DFT results

Sr$_3$Ag$_2$Au$_3$ (Cmcm)
functional: r2SCAN+rVV10
density: 8.63 g/cm³
energy above competing phases: 20 meV/atom
cohesive energy: 3.54 eV/atom
states at Fermi level: 0.28 per eV per atom

Mg$_2$In$_2$S$_5$ (P$\bar{3}$m1)
functional: HSE06
calculated least direct gap: 2.07 eV
calculated band gap with spin-orbit coupling: 2.04 eV

Zr$_3$ZnO (Cmcm)
functional: r2SCAN
elongation of the equilibrium shape: 1.05
flatness of the equilibrium shape: 1.089
share of the equilibrium shape on its main form of face: 24 %
mean surface energy of the equilibrium shape: 1.76 J/m²
formation energy of a 5 nm particle: -1.099 eV per atom
sphericity of the equilibrium shape: 0.96

Mg$_{15}$MnS$_{16}$ (Im$\bar{3}$m)
functional: r2SCANh
energy of formation: -1.7 eV/atom

YMg$_4$Ga$_2$(010) surface (Cmmm)
functional: r2SCAN
remark: on (010), next to Mg
barrier to splitting gaseous H2 in r2SCAN: 0.945 eV
energy of H2's fragments side by side in r2SCAN: -0.49 eV
transition-state energy for splitting H2 in r2SCAN: 0.94 eV

Ni$_5$Zn$_2$Si (I4/mmm)
functional: r2SCAN
bulk modulus: 195 GPa

W$_2$Mo$_3$Si$_3$ (Ibam)
functional: r2SCAN
net moment: 0.0 μB/atom

Ca$_5$Ga$_6$O$_{14}$(011) surface (Cmc2$_1$)
functional: r2SCAN
surface energy: 1.2 J/m2

La$_2$Rh$_4$In$_3$ (Cmce)
functional: r2SCAN
shear modulus: 40 GPa
Young's modulus: 107 GPa

orthorhombic perovskite calcium titanium trioxide, Na substitutional on Ca
functional: r2SCAN, against HSE06's band edges
defect's donor level, below the conduction-band bottom: 3.16 eV
defect's acceptor level, above the valence-band top: 0.77 eV
defect's deepest level, from the nearer band edge: 0.77 eV

La$_{16}$Pd$_{31}$B$_{32}$C$_{16}$Bi (I$\bar{4}$2m)
functional: r2SCAN
volume: 14 Å³/atom

Cd2ZnSe2S (Imm2)
functional: r2SCAN
net moment: 0.0 μB/atom

In$_2$(CN$_2$)$_3$ (R$\bar{3}$c)
functional: G0W0@r2SCAN
calculated band gap by G0W0: 4.26 eV

Cd(C$_6$H$_4$N$_5$)$_2$·2H$_2$O (P2$_1$/c)
functional: r2SCAN+rVV10
net moment: 0.0 μB/atom

BT4 (BaTi$_4$O$_9$) (Pmmn)
functional: HSE06
calculated band gap: 4.5 eV
observed: band gap 3.7 eV

Ag$_2$HgGeTe$_3$Se(110) surface (Cm)
functional: r2SCAN+rVV10
surface energy: 0.4 J/m2

behierite (tantalum orthoborate)
functional: r2SCAN
bulk modulus: 299 GPa

HoRhIn (P$\bar{6}$2m)
functional: r2SCAN
shear modulus: 32 GPa
Young's modulus: 88 GPa

RuIn$_2$(100) surface (P4/mmm)
functional: r2SCAN
work function: 4.1 eV

CaCuIn2 (Cmcm)
functional: r2SCAN
energy of the cheapest swap of two unlike atoms: 0.80 eV

BaAg$_5$(10$\bar{1}$0) surface (P6/mmm)
functional: RPBE
remark: relaxed again to a volume 9% larger than its try's
adsorption energy of N by RPBE: 0.95 eV

copper indium ditelluride (CuInTe$_2$) (I$\bar{4}$2d)
functional: the study of doping limits (r2SCAN+rVV10, against HSE06's band edges)
n-type doping limit below the conduction-band bottom: 0.38 eV
p-type doping limit above the valence-band top: -0.36 eV

In$_2$SnTe (I$\bar{4}$2d), elements: In and Te
functional: r2SCAN+rVV10
energy of the cheapest swap of In and Te: 1.82 eV

monoclinic purple tungsten oxide
functional: r2SCAN
volume: 13 Å³/atom
observed: volume 13.16 Å³/atom (diffraction)

BaBS$_3$ (P2$_1$/c)
functional: r2SCAN
energy of formation: -1.3 eV/atom

TiGeSi (Cmcm)
functional: r2SCAN
mean surface energy of the equilibrium shape: 1.242 J/m²
share of the equilibrium shape on its main form of face: 27 %
flatness of the equilibrium shape: 1.15
elongation of the equilibrium shape: 1.05
sphericity of the equilibrium shape: 0.95
formation energy of a 5 nm particle: -0.299 eV per atom

CsCd$_2$Cl$_5$ (Cmcm)
functional: r2SCAN+rVV10
density: 4.03 g/cm³
energy above competing phases: 44 meV/atom
cohesive energy: 2.91 eV/atom

inverse spinel nickel gallium oxide(121) surface (Imma)
functional: r2SCAN+U
surface energy: 1.7 J/m2

NdAsTe (Pnma)
functional: HSE06
remark: 4f levels left out
calculated least direct gap: 0.50 eV
calculated band gap with spin-orbit coupling: 0.41 eV

Hg$_2$SiO$_4$ (Fddd)
functional: r2SCAN+D4
remark: without LO-TO splitting
top optical phonon: 952 cm-1

Pd$_3$Se$_8$ (R$\bar{3}$)
functional: r2SCAN+rVV10
net moment: 0.0 μB/atom

NiGaSi (F-43m)
functional: RPA on RPBE's orbitals, for r2SCAN's lowest face
surface energy by the RPA: 1.56 J/m²